{"formula": "BaO6SeSrZn", "sg": "#216", "xc": "MACE-MPA-0 (machine-learned potential)", "remark": "doubtful: the cell and its end members may not have kept one structure", "energy of mixing ΔE_mix (reference states: Ba2ZnSeO6 and Sr2ZnSeO6, both in space group Fm-3m) [meV/atom]": 9.037}
{"formula": "S6SnTaTi", "sg": "#8", "case": "isolated sheet, 2-layer slab", "xc": "HSE06+D3(BJ)", "remark": "doubtful", "electron work function [eV]": 5.6}
{"formula": "BH3Na", "sg": "#2", "case": "(1 0 0) surface plane, thickness t = 14.3 Å", "xc": "r²SCAN", "slab thickness between the outermost nuclei [Å]": 14.71, "shortest interatomic distance d_min [Å]": 1.200}
{"formula": "In2IrO6", "sg": "#58", "case": "(0 0 1) surface plane, thickness t = 17.4 Å", "xc": "DFT-LDA", "remark": "doubtful: it includes the strain energy of another functional's geometry", "surface energy γ [J/m²]": 1.6}
{"formula": "IrRu", "sg": "#141", "case": "(1 1 0) surface plane, thickness t = 8.1 Å", "xc": "GGA-PBEsol", "electron work function [eV]": 4.6}
{"formula": "AlGa2In2Sb5", "sg": "#119", "case": "(1 0 0) surface plane, thickness t = 4.4 Å", "xc": "r²SCAN+D3(BJ)", "remark": "doubtful: it includes the strain energy of another functional's geometry", "surface energy γ [J/m²]": 0.5}
{"formula": "C3OTi4", "sg": "#221", "xc": "MACE-MPA-0 (machine-learned potential)", "formation energy [eV/atom]": -1.3}
{"formula": "CTaZr", "sg": "#12", "xc": "GGA-PBEsol", "softest optical mode frequency at q = 0 (negative if unstable) [cm⁻¹]": 134.0}
{"formula": "Mg3CdZn3O7", "sg": "R3m", "case": "neutral Zn vacancy (site 3 of 3), 42-atom cell", "xc": "GAM", "total spin moment per cell [μ_B]": 2, "highest spin magnetic moment among all atomic sites [μ_B]": 0.366}
{"formula": "L10 CoNi", "xc": "DFT-LDA", "D(E) averaged from about 0.2 eV below to about 0.2 eV above EF [states/eV per atom]": 1.183, "Fermi-surface average of vF [10⁵ m/s]": 3.057, "spin polarization ratio near the Fermi energy [%]": -72.88, "highest spin magnetic moment among all atomic sites [μ_B]": 1.594, "measured": "CoNi (alloy, Fm-3m): ordered moment = 1.8 μB (for Co, neutron diffuse scattering)"}
{"formula": "MgCdZn6O8", "sg": "P3m1", "case": "neutral Zn vacancy (site 1 of 2), 32-atom cell", "xc": "r²SCAN0", "computed widest gap in the density of states around EF [eV]": 1.569, "computed energy gap between occupied and unoccupied states [eV]": 1.185, "total spin moment per cell [μ_B]": 2, "highest spin magnetic moment among all atomic sites [μ_B]": 0.648}
{"formula": "CrF6Hg", "sg": "#148", "case": "Hg-site Cd (CdHg), 1 out of 4", "xc": "OFR2", "total spin moment per cell [μ_B]": 8, "highest spin magnetic moment among all atomic sites [μ_B]": 2.004}
{"formula": "AuGe4La2Pt", "sg": "#2", "xc": "PET-MAD-S 1.6 (machine-learned potential)", "volume [Å3/atom]": 22}
{"formula": "Ba2PdSe", "sg": "#166", "case": "neutral missing Ba atom (VBa), 28 atoms/cell", "xc": "r²SCAN", "computed widest gap in the density of states around EF [eV]": 0.889, "computed energy gap between occupied and unoccupied states [eV]": 0.000}
{"formula": "Cs2LiSb", "sg": "#63", "xc": "HSE", "computed lowest direct bandgap [eV]": 1.478}
{"formula": "IrOY3", "sg": "#63", "case": "(1 0 0) surface plane, thickness t = 3.7 Å", "xc": "HSE", "computed band gap [eV]": 0.0}
{"formula": "C5MoTa2Zr2", "sg": "#44", "case": "(0 1 0) surface plane, thickness t = 6.8 Å", "xc": "vdW-DF3-opt1", "electron work function [eV]": 3.7}
{"formula": "D019 Ir3W", "case": "(10-10) surface plane, thickness t = 19.0 Å", "xc": "r²SCAN+D3(BJ)-ATM", "remark": "doubtful", "D(E) averaged from about 0.2 eV below to about 0.2 eV above EF [states/eV per atom]": 0.620}
{"formula": "CaRhAl5", "sg": "P4/mmm", "case": "Cd substituting for Al (12-fold site), 1 in 20", "xc": "HSE", "substitution energy E_sub [eV]": 0.3}
{"formula": "MgCo3Al2", "sg": "P4/mmm", "case": "(110) surface, 6.1 Å film", "xc": "r²SCAN", "D(E) averaged from about 0.2 eV below to about 0.2 eV above EF [states/eV per atom]": 0.314, "spin polarization ratio near the Fermi energy [%]": -0.67, "highest spin magnetic moment among all atomic sites [μ_B]": 1.506}
{"formula": "Cd2GeTe4", "sg": "I-42m", "xc": "AM05", "remark": "doubtful", "harmonic average of the effective mass of holes over crystal directions [m₀]": 0.586}
{"formula": "HfTaGe", "sg": "P4/nmm", "case": "(101) surface, 10.2 Å film", "xc": "GGA-PBEsol", "surface energy γ [J/m²]": 2.9}
{"formula": "AuLa4Ru", "sg": "#15", "xc": "GGA-PBEsol", "D(E) averaged from about 0.4 eV below to about 0.4 eV above EF [states/eV per atom]": 1.084, "shear modulus (VRH average) [GPa]": 14.34, "E_Hill [GPa]": 38.57, "Poisson's ratio from the Hill-averaged bulk and shear moduli": 0.344, "polycrystalline longitudinal sound velocity [km s⁻¹]": 2.670, "polycrystalline transverse sound velocity [km s⁻¹]": 1.301}
{"formula": "Ge2NiPd2V", "sg": "#11", "xc": "GGA-PBEsol", "volume [Å3/atom]": 14}